Computed values

Calculations on AgGaO₂ [I4̄2d] with MACE-MPA-0 (machine-learned potential) yield a cell volume per atom of 14 Å³/atom. In experiments on AgGaO2 (Pna21), the volume is 13.59 Å³/atom (293 K, diffraction).

Calculations on the (100) facet of Ga₂Al₂P₃Cl₃ [C2] (20.5 Å thick film) with vdW-DF-C09 (remark: doubtful: it includes the strain energy of another functional's geometry) yield a γ_surf of 0.7 J m⁻².

Calculations on Ga₃PAs₂ [Imm2] with PET-MAD-S 1.6 (machine-learned potential) yield a ΔEf of -0.5 eV atom⁻¹.

Calculations on the (11-20) surface of InAlPAs [R3m] (8.2 Å film) with PBE+D3(BJ) (remark: doubtful: it includes the strain energy of another functional's geometry) yield a γ_surf of 0.7 J m⁻².

Calculations on a neutral Pt-on-Ga antisite in PtHg2GaPb2 [R-3m] (24-atom cell, from the pure elements) with GGA-PBE yield an E_form of -0.1 eV.

With r²SCAN, we obtain for the (110) facet of Ge-IV (9.8 Å film with H-terminated surfaces) a slab thickness between the outermost non-H nuclei of 9.468 Å and a smallest separation between two non-hydrogen atoms of 2.397 Å.

With revPBE, we obtain for Ni₂PdAu [Pmm2] a largest single-site spin moment (m_max) of 0.739 μ_B.

With r²SCAN, we obtain for Zn₂C [P4₂/mnm] a calculated VBM–CBM gap of 0.0 eV.

Calculations on ordered Sc₀.₅Al₀.₅N [R3m] with HSEsol yield a calculated max. energy gap near EF of 4.094 eV and a calculated energy of the lowest unoccupied state relative to the highest occupied state of 4.094 eV.

With HSE, we obtain for ScGaAlN₃ [I4mm] ((001) biaxial strain, ε∥ = -2%) a calculated max. energy gap near EF of 1.892 eV and a calculated energy of the lowest unoccupied state relative to the highest occupied state of 1.892 eV.

Calculations on antimony at the magnesium position (SbMg) (site 3 of 3) in Mg₆ZnO₇ [C2/m] (on 1 of 18 sublattice sites) with GGA-PBEsol yield a net magnetic moment of the simulation cell (spin only) of 0.999 μ_B and a largest single-site spin moment (m_max) of 0.157 μ_B.

Calculations on the (110) surface of ZrCd2 [I4/mmm] (11.0 Å film) with GGA-PBEsol yield a D(E) averaged from about 0.2 eV below to about 0.2 eV above EF of 0.790 states/eV per atom.

With GGA-PBE, we obtain for a neutral vacant scandium site (VSc) in Sc₂InN₃ [Immm] (30-atom supercell, referenced to the pure elements) an E_form of 8.8 eV.

With GGA-PBE, we obtain for the (100) facet of InBi [P4/nmm] (7.3 Å thick film) (remark: doubtful: it includes the strain energy of another functional's geometry) a γ_surf of 0.3 J m⁻².

With GFN1-xTB (tight binding), we obtain for TiWS4 [Cm] (remark: doubtful: it relaxed to a cell whose proportions differ from the given one's by over 8%) a calculated VBM–CBM gap of 0.0 eV.

With GGA-PBE, we obtain for the (101̄0) facet of NiFe [R3̄m] (5.1 Å thick film) a D(E) averaged from about 0.2 eV below to about 0.2 eV above EF of 1.109 states/eV per atom, a spin polarization near the Fermi level of -67.06 % and a largest single-site spin moment (m_max) of 2.898 μ_B.